Computed values

At the DFT (LDA) level, protoenstatite (MgSiO$_{3}$) (under biaxial strain of +1.2% in the (001) plane) shows an average volume per atom of 11 Å³ per atom. In the lab, unstrained MgSiO3 (Pbcn) shows a volume of 10.75 Å³/atom (diffraction). At the PET-OMat-S (machine-learned potential) level, AlB2-type VB2 (P6/mmm) (+1.6% uniaxial strain along [1-100]) shows an average volume per atom of 8 Å³ per atom. Experiment gives unstrained VB2 (P6/mmm) a volume of 7.82 Å³/atom (diffraction). According to DFT-PBE, O8 Si1 Ti1 Zr2 (I-4m2) (under biaxial strain of -1% in the (001) plane) has an average volume per atom of 12 Å³ per atom. According to DFT (LDA), Al4 C2 Ge1 (R3m) (P = 8 GPa) has an average volume per atom of 13 Å³ per atom. According to AM05, Cl2 Mg4 N1 Sb1 (I-4m2) has an average volume per atom of 20 Å³ per atom. At the DFT (LDA) level, Cd1 Mn1 Te2 (R3m) (remark: not the ground state) shows an average volume per atom of 31 Å³ per atom. At the DFT-PBEsol level, Zr2TiPdSi4 (Pm) shows an average volume per atom of 16 Å³ per atom. According to SevenNet-l3i5 (machine-learned potential), Ge2 Pb1 Si1 (P3m1) (-1.5% strain applied along the [11-20] axis) has an average volume per atom of 28 Å³ per atom.